DFT (PBEsol) gives Ga$_6$N$_5$As (space group P31m, trigonal) a CBM effective mass of 0.12 m_e.
r2SCAN+rVV10 gives magnetite (iron(II,III) oxide) (at 10 GPa) a volume per atom of 10.2 A^3/atom. Experiment gives Fe3O4 (Fd-3m) at ambient pressure a volume of 10.57 Å³/atom (diffraction).
DFT (PBEsol) gives barium gallate (space group C2, monoclinic) a bulk modulus B$_0$ of 72 GPa.
r2SCAN meta-GGA gives B2 cobalt monosilicide (-2.25% biaxial strain in the (001) plane) a magnetization M of 0.39 μ_B/atom.
PET-OMat-S (machine-learned potential) gives intermetallic LaPt$_4$Al$_3$ (space group R-3m, rhombohedral) (+1.5% biaxial strain in the (11-20) plane) an E$_{strain}$ of 4.618 meV per atom and a mean biaxial stress (tension positive) of 2.654 GPa.
HSE06 hybrid DFT predicts that the sodium lithium indium oxide Na$_4$LiInO$_4$ (space group C2, monoclinic) has a theoretical band-gap energy of 2.23 eV.
r2SCAN meta-GGA predicts that the beryllium lead tin telluride BePb$_2$SnTe$_4$ (space group P2/m, monoclinic) has a volume per atom of 30.3 A^3/atom.
optB88-vdW gives the tungsten hafnium sulfide WHf$_3$S$_8$ (space group P-6m2, hexagonal) an enthalpy of formation of -1.45 eV per atom.
HSE06 hybrid DFT predicts that the potassium iridium sulfide KIrS$_2$ (space group P-3m1, trigonal) (on the lattice of KIrSe2) has a theoretical band-gap energy of 2.20 eV.
DFT (PBEsol) gives Sn2SiGeO8 (space group I-4m2) a static dielectric constant of 14.6.
HSE06 hybrid DFT predicts that BaZn$_2$GeAl (space group I4mm, tetragonal) has an average DOS within approximately ±0.2 eV of the Fermi level of 0.249 states/eV per atom, an arithmetic mean of the Voigt and Reuss shear moduli of 41.07 GPa, a Hill Young's modulus E$_H$ of 97.83 GPa, an elastic constant C$_{11}$ of 98.22 GPa, an elastic constant C$_{12}$ of 22.44 GPa and an elastic constant C$_{13}$ of 34.50 GPa.
PBEsol+DMFT gives intermetallic Pt$_8$Pd$_2$ZnHg (space group I4/mmm, tetragonal) (on the lattice of Pt8Ni2ZnHg) a highest long-lived on-site d-electron moment in the paramagnetic (PM) phase of 0.109 Bohr magnetons, an instantaneous d-shell moment (maximum over sites) of 0.782 Bohr magnetons and a quasiparticle mass enhancement factor m*/m$_b$ of 1.039.
HSE06 hybrid DFT predicts that the magnesium chromium oxide MgCrO$_2$ (space group P4/mmm, tetragonal) (remark: not the ground state; doubtful: it relaxed to a cell whose proportions differ from the given one's by over 8%; without LO-TO splitting) has a highest phonon wavenumber at q = 0 (without LO–TO splitting) of 569 cm⁻¹.
rVV10 gives TaV7W2Cr2 (space group I4mm) (remark: doubtful: it includes the strain energy of another functional's geometry) an excess enthalpy over a mechanical mixture of P4/mmm Ta$_4$WCr and P4/mmm V$_4$WCr of 14.68 meV per atom.
r2SCAN meta-GGA predicts that BeCN2 (space group I-4m2) has a frequency of the lowest Γ-point optical mode (negative values denote imaginary frequencies) of 366.2 cm⁻¹.
BLYP predicts that intermetallic VPd$_2$Zn (space group P4/mmm, tetragonal) has a theoretical band-gap energy of 0.00 eV.